Simulation summary

PBE gives As on the S site (AsS) in InS (Pnnm) (dopant: As, 12.5%) an a-axis lattice constant of 4.809 Å, a unit cell dimension b of 10.67 Å, a lattice parameter c of 4.041 Å, a mean dopant–neighbour distance over the 3 closest atoms of 2.673 Å and a ΔV_atom/V_atom of 0.749 %.
PBEsol predicts that Rh3Ru7 (P3m1) has an E_form of 0.0 eV/atom.
PBEsol gives In on the Si site (InSi) (next to 3 C) in C2GeSi2 (R3m) (dopant: In, 8.33%) an average DOS within approximately ±0.4 eV of the Fermi level of 0.085 states/eV per atom.
PET-MAD-S 1.6 (machine-learned potential) gives Sn2GeSeTe2 (P3m1) a Hill-averaged shear modulus G_H of 18.17 GPa, a Young's modulus (Voigt–Reuss–Hill average) of 44.72 GPa, an elastic tensor component C11 of 66.96 GPa, an elastic tensor component C12 of 16.27 GPa, an elastic tensor component C13 of 20.02 GPa and an elastic tensor component C33 of 26.43 GPa.
optB86b-vdW gives the (111) surface of MnCo3 (Pm-3m) (5.9 Å film) (remark: doubtful) an average DOS within approximately ±0.2 eV of the Fermi level of 1.759 states/eV per atom.
Experimentally, S2W (R3m) has an ionisation energy of 5.74 eV (film, 1 layer). r2SCAN predicts that a 2D form of 2H-S2W (P63/mmc) (N = 5 layers) has a valence band maximum below the vacuum level of 5.3 eV.
HSE06@PBE gives a neutral missing O atom (VO) (site 3 of 6) in HfO8Zr3 (Amm2) (periodic cell with 24 atoms) a computed largest gap near E_F of 3.708 eV and a computed E_LUMO − E_HOMO of 2.154 eV.
PET-OMAD-S (machine-learned potential) gives a 2D form of HfS2SeSnTe a mixing enthalpy ΔH_mix with respect to Sn2S2SeTe and Hf2S2SeTe in the same 2D structure of 20.35 meV atom⁻¹.